First-principles data

Crystal, Space group, System, expt., Functional, Remark, Result
orthorhombic antimony sulfide, -, -, -, rev-vdW-DF2, -, hole effective mass (harmonic mean over directions) 0.905 mₑ
YAuBi2, -, "(101)-oriented film, approximately 8 Å in thickness, {112}-oriented in the parent tetragonal frame, phosphorus in place of the outermost bismuth", -, BEEF-vdW, -, DOS within ~0.2 eV of E_F 0.493 states/eV per atom
CuHgSI, Pna21, "neutral interstitial S, 32-site supercell", -, DD-RSH-CAM, -, calculated max. energy gap near E_F 2.033 eV; calculated E_gap (HOMO-LUMO) 2.033 eV
NiAl2(100) surface, I4/mmm, 6.0 Å thin film, -, HSE06, doubtful: it includes the strain energy of another functional's geometry, surface energy per unit area 1.59 J/m2
Pb3SSeTe(110) surface, P21/m, 7.7 Å thin film, -, sX-LDA, -, calculated band gap 1.52 eV
MgNiSn2(100) surface, Cmmm, 6.9 Å thin film, -, HSE12s, doubtful: it includes the strain energy of another functional's geometry, surface energy per unit area 0.82 J/m2
strontium polonide(001) surface, Fm-3m, 13.5 Å thin film, -, PBEsol, -, CBM depth below vacuum 2.82 eV
LaSc5Al4(110) surface, P4/mmm, 9.5 Å thin film, -, PBEsol, -, DOS within ~0.2 eV of E_F 0.889 states/eV per atom
TmHg, Pm-3m, -, -, PBEsol+D3(BJ)+U, -, calculated band gap 0.00 eV
lanthanum ferrite, Imma, "S at the O position (5-fold site), 16.7% S doping", -, r2SCAN+rVV10, -, total spin magnetic moment of the cell 9.978 μB; largest atomic spin magnetic moment 3.971 μB
Co3PdNi3, I4mm, "neutral antisite Ni on the Co sublattice (site 1 of 3), 35-site supercell", -, PBEsol, -, mean radial shift ⟨Δr⟩ of the defect's first neighbours (negative if inward) 0.005 Å; largest displacement of a host atom 0.007 Å
TaIrCoAl, P4mm, "Hf substituting for Ta, 1 in 8", -, TM, -, DOS within ~0.4 eV of E_F 0.626 states/eV per atom
Ti2PdPt, C2/m, -, -, EAM (force field), -, transverse elastic wave velocity in the polycrystal 1.862 km/s; Debye temperature (elastic) 246.8 K
BaZrF6, Cmme, "(110) surface, 6.3 Å film", -, r2SCAN+D3(BJ)-ATM, -, ionisation energy 8.64 eV
Ti3Si5C8, P3m1, -, -, HISS, -, calculated max. energy gap near E_F 1.732 eV; calculated E_gap (HOMO-LUMO) 1.732 eV
Sb16TeSe5, P2/m, -, -, HSEsol, -, calculated band gap 0.00 eV
Al2GeSe(110) surface, I-42d, 4.1 Å thin film, -, HSE06, -, calculated band gap 1.96 eV
Mg2CdZnO4, P3m1, "(11-20) surface, 6.7 Å film", -, r2SCAN, -, ionisation energy 5.78 eV
CoPt3Ni3(11-20) surface, R3m, 6.6 Å thin film, -, LDA, doubtful: it includes the strain energy of another functional's geometry, surface energy per unit area 2.79 J/m2
ZrCo3Ni3Si6, Cmm2, -, -, PBEsol, -, mean nearest-neighbour (NN) distance of nickel for a coordination number of 10 2.419 Å
RbLiO(100) surface, Pnma, 9.7 Å thin film, -, HSE06, -, calculated E_g (direct) 1.959 eV
Ba2Zn4Ga3Ge, C222, "neutral antisite Ge on the Ga sublattice (5-fold site), 30-site supercell", -, r2SCAN+rVV10+SOC, -, DOS within ~0.4 eV of E_F 0.386 states/eV per atom
Na5InO4(010) surface, Pmmn, 7.6 Å thin film, -, HISS, -, CBM depth below vacuum 1.61 eV
rhombohedral Bi2Te3, R-3m, "sheet, 1 layer", -, r2SCAN+D3(BJ), -, energy of cleavage 0.32 J/m2
Fe6Co4PdNi, P4mm, "Mn at the Co position (next to 5 Co and 8 Fe), 25% Mn doping", -, AM05, -, DOS within ~0.4 eV of E_F 1.100 states/eV per atom; spin polarisation near the Fermi level -38.87 %; total spin magnetic moment of the cell 22.38 μB; largest atomic spin magnetic moment 2.803 μB
lithium oxide(311) surface, Fm-3m, 9.7 Å thin film, bulk Li2O (Fm-3m): band gap = 8.0 eV, HISS, -, calculated band gap 4.51 eV
In2GaP2As, Cm, -, -, r2SCAN, -, calculated max. energy gap near E_F 0.849 eV; calculated E_gap (HOMO-LUMO) 0.849 eV
GaB4P5, R3m, "Sn substituting for Ga, 1 in 4", -, GFN1-xTB (tight binding), -, DOS within ~0.4 eV of E_F 0.089 states/eV per atom
Mg12In3Bi, P4/mmm, "Cu substituting for Mg (site 1 of 5), 1 in 24", -, HSEsol, doubtful, DOS within ~0.4 eV of E_F 0.324 states/eV per atom
Li2CdGe, Fm-3m, -, -, r2SCAN, -, DOS within ~0.4 eV of E_F 0.258 states/eV per atom
Y3GeTe2(100) surface, Immm, 8.4 Å thin film, -, r2SCAN+SOC, -, calculated band gap 0.00 eV
Hf3TiS2Se6, C2, -, -, TASK, -, hole effective mass (harmonic mean over directions) 0.296 mₑ